compound	space group	measured	functional	result
kagome-staircase Ni₃O₈V₂	-	band gap 2.29 eV (Kagome staircase, single crystal, 300 K, optical absorption)	r2SCAN0	computed minimum direct band gap 5.41 eV
ZrSiS	P4/nmm	volume 16.86 Å³/atom (diffraction)	r2SCAN-L	atomic volume 17.1 Å^3/atom